First-principles data

HSE06+D3(BJ) run on In2Ga2TeSe5 (space group Cm) finished: cell volume per atom = 25.5 Å³/atom
PBE0 run on In3Ga3As4P2 (space group P3m1) finished: computed Eg^dir = 1.312 eV
HSE06 hybrid DFT run on MgCuAs (space group P4/nmm) finished: computed band gap = 0.21 eV
DFT (PBEsol) run on Nb2Co (space group I4/mcm) finished: D(E) averaged from about 0.2 eV below to about 0.2 eV above EF = 0.890 states/eV per atom
DFT (PBEsol) run on ZnTiO3 (space group P-1), -1% biaxial strain in the (001) plane finished: energy difference ΔE with respect to the unstrained lattice = 1.071 meV atom⁻¹, avg. in-plane stress (+ = tension) = -1.218 GPa
SCAN+rVV10 run on SrPb2Br5Cl (space group Cm) (remark: doubtful: it includes the strain energy of another functional's geometry) finished: formation enthalpy = -1.65 eV atom⁻¹
LDA (VWN) run on FeCu3 (space group P4/mmm) finished: D(E) averaged from about 0.4 eV below to about 0.4 eV above EF = 1.077 states/eV per atom, maximum site-projected spin moment = 2.610 Bohr magnetons
optB88-vdW run on CsRbSbF5 (space group Amm2), +1.6% biaxial strain in the (100) plane finished: cell volume per atom = 20.7 Å³/atom
r2SCAN meta-GGA run on CaMg2Hg2 (space group I4/mmm), on the lattice of CaMg2Au2 finished: D(E) averaged from about 0.2 eV below to about 0.2 eV above EF = 0.462 states/eV per atom
MS-B86bl run on SnGe5 (space group P3m1) finished: computed band gap = 0.00 eV
DFT (PBEsol) run on Cs2KMoF6 (space group Fm-3m) finished: cell volume per atom = 19.2 Å³/atom
r2SCAN+D3(BJ) run on zinc-blende BeO, at 4 GPa finished: cell volume per atom = 6.8 Å³/atom [lab value: BeO (P63mc) at ambient pressure: volume = 6.90 Å³/atom (diffraction)]
r2SCAN+rVV10 run on PbSc2S4 (space group R-3m) finished: formation enthalpy = -1.75 eV atom⁻¹
r2SCAN meta-GGA run on SrPd2Si2 (space group I4/mmm) finished: D(E) averaged from about 0.2 eV below to about 0.2 eV above EF = 0.540 states/eV per atom, directionally averaged bare plasma frequency = 5.420 eV, bare in-plane plasma frequency ωp,ab = 5.327 eV, c-axis unscreened plasma energy = 5.601 eV, direction-averaged resistivity scaling figure of merit (ρ0λ) = 10.97 10⁻¹⁶ Ω m², ab-plane ρ × λ = 10.58 10⁻¹⁶ Ω m²
HSE06 hybrid DFT run on V4NiPd (space group Cmmm) finished: D(E) averaged from about 0.2 eV below to about 0.2 eV above EF = 0.653 states/eV per atom
mBEEF run on Zn3HgW2O8 (space group P1), -2.4% uniaxial strain along [001] finished: computed Eg^dir = 1.477 eV
DFT (PBEsol) run on LaAlGe (space group I41md) finished: cell volume per atom = 22.8 Å³/atom [lab value: volume = 23.23 Å³/atom (diffraction)]
HSE06@PBE run on SiSe2 (space group I-42d) finished: computed Eg^dir = 3.238 eV
r2SCAN meta-GGA run on AgBTe2 (space group Cc), at 4 GPa (remark: doubtful: it relaxed to a cell whose proportions differ from the given one's by over 8%; without LO-TO splitting) finished: highest optical phonon frequency at Γ = 729 1/cm
DFT (PBEsol) run on HfAl5 (space group Cmmm) (remark: without LO-TO splitting) finished: highest optical phonon frequency at Γ = 323 1/cm
DFT (PBEsol) run on W3VSi2C6 (space group P3m1), at 2.5 GPa finished: cell volume per atom = 11.5 Å³/atom
N12-SX run on Pb3S2Se (space group Immm) finished: computed Eg^dir = 1.004 eV
HSEsol run on CaYZn2Ge2 (space group P-3m1), on the lattice of CaYCu2Ge2 finished: minimum optical phonon frequency ω_min at the Γ point (imaginary modes negative) = 61.15 1/cm
r2SCAN meta-GGA run on Hf4AsC2S (space group P-6m2) finished: D(E) averaged from about 0.2 eV below to about 0.2 eV above EF = 0.330 states/eV per atom